crystal  symmetry  system  theory  remark  result  observed
B4 magnesia  -  -  SCAN  -  directional harmonic mean hole mass ⟨1/mh*⟩⁻¹ 1.080 m_e  -
lanthanum lutetium oxide  P-3m1, #164  -  RPBE  -  directional harmonic mean hole mass ⟨1/mh*⟩⁻¹ 3.836 m_e  -
GeSi11  C2, #5  applied [100]–[010] shear of +2.25%  DFT (LDA)  doubtful: the gap is so narrow that the bands may be inverted  directional harmonic mean hole mass ⟨1/mh*⟩⁻¹ 0.218 m_e  -
GaAlN2  Cm, #8  -  DFT-PBEsol  -  directional harmonic mean hole mass ⟨1/mh*⟩⁻¹ 0.508 m_e  -
1:2 ordered perovskite barium magnesium niobium oxide  -  -  DFT (LDA)  -  directional harmonic mean hole mass ⟨1/mh*⟩⁻¹ 1.208 m_e  -
MoSSe  -  atomically thin sheet, uniaxial strain of +1.6% in the sheet plane, transverse to the shortest primitive vector  DFT-PBE  -  directional harmonic mean hole mass ⟨1/mh*⟩⁻¹ 3.657 m_e; total energy per atom referenced to zero strain 2.537 meV per atom; uniaxial stress (tension positive) 1.723 N/m  -
Sn5Ge3O8  Cm  at 1 GPa  rev-vdW-DF2  -  directional harmonic mean hole mass ⟨1/mh*⟩⁻¹ 1.789 m_e  -
GeSi2N4  Cc, #9  -2% isotropic strain within the (001) plane  DFT-PBEsol  doubtful  directional harmonic mean hole mass ⟨1/mh*⟩⁻¹ 1.283 m_e; total energy per atom referenced to zero strain 14.22 meV per atom  -
In3Al3P3Sb2As  Aem2  -  DFT-r2SCAN  doubtful: the gap is so narrow that the bands may be inverted  directional harmonic mean hole mass ⟨1/mh*⟩⁻¹ 0.297 m_e  -
BZO  I4/mcm, #140  -  GLLB-SC  doubtful  directional harmonic mean hole mass ⟨1/mh*⟩⁻¹ 1.551 m_e  -
tantalum(V) oxide  Cm, #8  -  DFT-r2SCAN  -  directional harmonic mean hole mass ⟨1/mh*⟩⁻¹ 2.232 m_e  -
Li3Ag2F5  Immm, #71  -  DFT-PBEsol  -  directional harmonic mean hole mass ⟨1/mh*⟩⁻¹ 2.148 m_e  -
MgCdSn2O6  R3, #146  +1% isotropic strain within the (0001) plane  PBEsol+D3  -  directional harmonic mean hole mass ⟨1/mh*⟩⁻¹ 2.180 m_e  -
Sc2GaAl3N6  Cm, #8  +2% uniaxial deformation along [001]  DFT-PBEsol  doubtful  directional harmonic mean hole mass ⟨1/mh*⟩⁻¹ 3.944 m_e  -
Ge2As2Te5  P-3m1, #164  at 1 GPa  DFT-PBE  doubtful: the gap is so narrow that the bands may be inverted  directional harmonic mean hole mass ⟨1/mh*⟩⁻¹ 0.039 m_e  -
LiInO2  R-3m  -  mBJ  doubtful  directional harmonic mean hole mass ⟨1/mh*⟩⁻¹ 1.500 m_e  -
ScCu2GaO4  P312  +1.5% biaxial strain in the (0001) plane  DFT-PBEsol  -  directional harmonic mean hole mass ⟨1/mh*⟩⁻¹ 2.792 m_e; total energy per atom referenced to zero strain 3.498 meV per atom; average in-plane normal stress (+ tensile, − compressive) 3.378 GPa  -
Sc2SeTe2  -  sheet, +2.4% uniaxial strain in its plane, at right angles to a shortest lattice vector, other dimensions held  GLLB-SC  -  directional harmonic mean hole mass ⟨1/mh*⟩⁻¹ 0.238 m_e  -
Ga4TeSe2S  Cm  +2.4% biaxial strain in the (001) plane, other dimensions held  DFT-PBEsol  -  directional harmonic mean hole mass ⟨1/mh*⟩⁻¹ 0.323 m_e  -
Y4O3S3  P2/m, #10  -  DFT-PBEsol  doubtful  directional harmonic mean hole mass ⟨1/mh*⟩⁻¹ 0.426 m_e  -
Sr2ZrSnO6  P4/m  -  DFT-PBEsol  -  directional harmonic mean hole mass ⟨1/mh*⟩⁻¹ 1.147 m_e  -
Ga2SeS  P-6m2, #187  -2% uniaxial deformation along [1-100]  PBE+D3(BJ)  -  directional harmonic mean hole mass ⟨1/mh*⟩⁻¹ 0.317 m_e; total energy per atom referenced to zero strain 2.886 meV per atom; uniaxial tensile stress (negative in compression) -1.888 GPa  -
CuAu-I GaAlAs2  -  -  DFT-PBEsol  -  directional harmonic mean hole mass ⟨1/mh*⟩⁻¹ 0.156 m_e; G_VRH 41.16 GPa; polycrystalline Young's modulus (Hill) 103.5 GPa; Voigt-Reuss-Hill Poisson ratio ν_VRH 0.257; Vickers hardness HV from an empirical formula 6.215 GPa  -
w-boron nitride  P6_3mc, #186  +1.5% biaxial (0001) strain at constant perpendicular cell length  non-SCC DFTB (tight binding)  -  directional harmonic mean hole mass ⟨1/mh*⟩⁻¹ 0.804 m_e; total energy per atom referenced to zero strain 6.336 meV per atom; average in-plane normal stress (+ tensile, − compressive) 10.18 GPa  -
CaMg2Bi2  P-3m1, #164  -  DFT-PBEsol  -  directional harmonic mean hole mass ⟨1/mh*⟩⁻¹ 0.103 m_e  hole mass 0.46 m_e (single crystal, density-of-states mass from room-temperature Seebeck and Hall data)
MgZnSSe  P3m1, #156  +2.4% isotropic strain within the (0001) plane  DFT-PBE  -  directional harmonic mean hole mass ⟨1/mh*⟩⁻¹ 0.379 m_e; total energy per atom referenced to zero strain 8.468 meV per atom; average in-plane normal stress (+ tensile, − compressive) 2.193 GPa  -
CdMgZn2Se4  P-42m, #111  -  DFT-PBE  -  directional harmonic mean hole mass ⟨1/mh*⟩⁻¹ 0.277 m_e  -
Ba3ZrSn2O9  P4/mmm, #123  -  DFT-r2SCAN  -  directional harmonic mean hole mass ⟨1/mh*⟩⁻¹ 1.818 m_e  -
Tl2TeCl6  Fm-3m  +2% uniaxial strain along [001]  DFT (LDA)  doubtful  directional harmonic mean hole mass ⟨1/mh*⟩⁻¹ 3.334 m_e  -
GaB5N3Sb3  C2, #5  at 1.5 GPa  PBE+D3(BJ)  -  directional harmonic mean hole mass ⟨1/mh*⟩⁻¹ 0.184 m_e  -
InGa5P6  R3  -  DFT-PBEsol  -  directional harmonic mean hole mass ⟨1/mh*⟩⁻¹ 0.243 m_e  -
SnSiO4  P2, #3  -1.5% uniaxial deformation along [010]  DFT-PBEsol  doubtful  directional harmonic mean hole mass ⟨1/mh*⟩⁻¹ 6.177 m_e  -